Computed values

TaLiNa₂SSe₃ in Cm | SG4 (remark: doubtful: it includes the strain energy of another functional's geometry) | formation energy per atom: -0.93 eV atom⁻¹
Ba2MgSeO6 in Fm-3m | r²SCAN (remark: without LO-TO splitting) | highest Γ-point phonon frequency: 675 cm⁻¹
HfMgAsP in P2/m | HSE | N(E) within ~0.4 eV of E_F: 0.103 states/eV per atom | ΔE_mix vs. R3̄m MgHfAs₂ and R3̄m MgHfP₂: 10.62 meV per atom
B3 strontium telluride | GW (G₀W₀@r2SCAN) | calculated minimum direct band gap: 4.431 eV [experiment: SrTe (Fm-3m): smallest direct gap = 3.6 eV (optical spectroscopy)]
SnAgNi₂ in P6₃/mmc, on the lattice of Ni2InSn | LDA | calculated VBM–CBM gap: 0.00 eV
SnLi₂Na₂O₄ in C2/m, -1.5% uniaxial strain along [100] | r²SCAN | calculated minimum direct band gap: 2.852 eV
Zn2AgGa in P4/mmm | GGA-PBEsol | N(E) within ~0.2 eV of E_F: 0.319 states/eV per atom | free-carrier plasma energy averaged over all directions: 9.717 eV | in-plane Drude plasma frequency: 9.991 eV | free-carrier plasma energy in the c direction: 9.143 eV | directionally averaged resistivity–mean free path product: 7.208 10⁻¹⁶ Ω m² | in-plane ρλ product: 6.736 10⁻¹⁶ Ω m²
L12 Pd₃Cr | GGA-PBEsol (remark: not the ground state) | magnetic moment: 0.63 μB per atom
PbSi5 in C2/m | HSE | lowest zone-center optical phonon frequency (negative if imaginary): 43.79 cm⁻¹
Y4AsBiSb2 in Cmmm | r2SCAN+SOC | N(E) within ~0.2 eV of E_F: 0.136 states/eV per atom
SrPbP in P4/nmm, at 1.5 GPa | PET-MAD-S 1.6 (machine-learned potential) | V/N: 29.2 Å3/atom
HgAcO₆I in P312, +1.5% biaxial strain in the (0001) plane | SCAN+rVV10 | V/N: 15.7 Å3/atom
CuTe₂S in Cm | PET-MAD-S 1.6 (machine-learned potential) (remark: without LO-TO splitting) | highest Γ-point phonon frequency: 287 cm⁻¹
PbSi7 in R3 | GGA-PBEsol | elastic tensor component C33: 139.1 GPa | elastic tensor component C44: 51.73 GPa | Poisson's ratio (Voigt–Reuss–Hill average): 0.222 | isotropic aggregate V_P: 5.661 km/s | v_t (polycrystal): 3.385 km/s | Debye temperature from elastic constants: 413.2 K
TaNiCuAl in F-43m | r²SCAN | N(E) within ~0.2 eV of E_F: 0.431 states/eV per atom | Fermi velocity averaged over the Fermi surface: 4.780 10⁵ m/s
AlMo₄Ti₅ in P4/mmm | HSE | formation energy per atom: -0.10 eV atom⁻¹
GaAl2N3 in P-3m1, at 2 GPa | PBEsol on HSE06 bands + SOC | isotropically averaged electron mobility μ_e at 300 K: 537.0 cm²/(V s) | electron mobility perpendicular to the c axis at 300 K: 522.1 cm²/(V s) | μ_n (∥ c, T = 300 K): 566.9 cm²/(V s) | orientation-averaged mobility of holes at 300 K: 33.24 cm²/(V s) | hole mobility in the ab plane at 300 K: 34.14 cm²/(V s) | 300 K hole mobility along the crystallographic c axis: 31.44 cm²/(V s)
Ag3Ge in Pm-3m | r2SCAN+D3(BJ)+SOC | N(E) within ~0.2 eV of E_F: 0.317 states/eV per atom | Fermi velocity averaged over the Fermi surface: 10.76 10⁵ m/s
AuIrTi₄ in P4/mmm | HSE | elastic tensor component C33: 209.9 GPa | elastic tensor component C44: 121.9 GPa | Poisson's ratio (Voigt–Reuss–Hill average): 0.273 | isotropic aggregate V_P: 5.445 km/s | v_t (polycrystal): 3.041 km/s | Debye temperature from elastic constants: 399.6 K
Pd₂Pt in Cmcm, -4.5% uniaxial strain along [001] | r2SCAN-L | calculated VBM–CBM gap: 0.00 eV
ordered Al₀.₇₅In₀.₂₅P₀.₅As₀.₂₅Sb₀.₂₅ in P1 | PET-OMat-S (machine-learned potential) | incompressibility: 63 GPa
NbCs₂O₃F in I4mm | LDA | hole effective mass (harmonic mean over directions): 1.680 m0
GaV₃O₈ in Cm, -2.4% uniaxial strain along [010] | r²SCAN | magnetic moment: 0.17 μB per atom
ordered Zr₀.₅Ti₀.₅As in P3̄m1 | GGA-PBEsol | V/N: 18.4 Å3/atom
ZnBe₃SeTe₃ in Pm, +2% biaxial strain in the (100) plane, other dimensions held | LDA | calculated minimum direct band gap: 1.442 eV
Pb₂MgI₆ in C2/m | HSE | calculated VBM–CBM gap: 3.16 eV
ordered Ba₀.₅Sr₀.₅Mg₂Ag₃ in P6/mmm | GGA-PBEsol | V/N: 22.6 Å3/atom
ordered Mg₀.₅Cd₀.₂₅Zn₀.₂₅Se in Cm | r²SCAN (remark: without LO-TO splitting) | highest Γ-point phonon frequency: 299 cm⁻¹
chalcopyrite CdGeP2 in I-42d | LDA | V/N: 21.6 Å3/atom [experiment: volume = 22.15 Å³/atom (diffraction)]
Al₃NPAs in P3m1, -1% uniaxial strain along [1-100] | CAM-B3LYP | V/N: 17.4 Å3/atom
RhRuZr₄ in P4/mmm | r²SCAN | ρ_ab (phonon-limited, 300 K): 24.04 μΩ cm | phonon resistivity ρ_ph parallel to c at T = 300 K: 60.19 μΩ cm | electron-phonon coupling parameter: 0.415 | electron mean free path at 300 K: 5.425 nm
BiZn₂Ca₂Ba₂As₃ in Cm | MACE-MPA-0+D3(BJ) (machine-learned potential) | V/N: 27.7 Å3/atom